formula & space group & system & theory & remark & result & measured \\
\hline
PtTe2 & P-3m1 & -1% biaxial strain in the (10-10) plane & LDA & doubtful & average Fermi velocity 5.467 10⁵ m/s & - \\
VNbCB & R3m & - & LDA & - & average Fermi velocity 3.777 10⁵ m/s & - \\
L11 NiCu & No. 166 & - & LDA & - & average Fermi velocity 3.347 10⁵ m/s & - \\
SrBiSi2 & No. 123 & at p = 0.5 GPa & PBE+SOC & doubtful & average Fermi velocity 5.223 10⁵ m/s & - \\
body-centered cubic Au & - & - & PBEsol & - & average Fermi velocity 14.02 10⁵ m/s; C11 165.5 GPa; C12 175.4 GPa; C44 71.47 GPa & - \\
V2MoRu & No. 225 & at p = 4.5 GPa & WC & doubtful & average Fermi velocity 3.145 10⁵ m/s & - \\
LaZrBr2 & No. 160 & +0.5% biaxial strain parallel to (0001) & LDA & - & average Fermi velocity 1.071 10⁵ m/s; energy difference ΔE with respect to the unstrained lattice 0.425 meV/atom; average in-plane stress (tensile positive) 0.391 GPa & - \\
AuIn & Pm-3m & - & PBE & doubtful & average Fermi velocity 10.10 10⁵ m/s & - \\
MnTe & No. 194 & +3.6% biaxial strain parallel to (0001) & PBE & - & average Fermi velocity 2.942 10⁵ m/s; highest spin moment of any atom 3.814 Bohr magnetons & MnTe (P63/mmc): ordered moment = 4.62 μB (for Mn, at 2 K, by neutron diffraction, on a single crystal) \\
NiCu3 & No. 47 & - & PBE & - & average Fermi velocity 4.674 10⁵ m/s & - \\
WRuAgAl & No. 216 & - & PBE & - & average Fermi velocity 2.927 10⁵ m/s & - \\
LiRhPtBi & No. 216 & at p = 6 GPa & PBE & - & average Fermi velocity 2.965 10⁵ m/s & - \\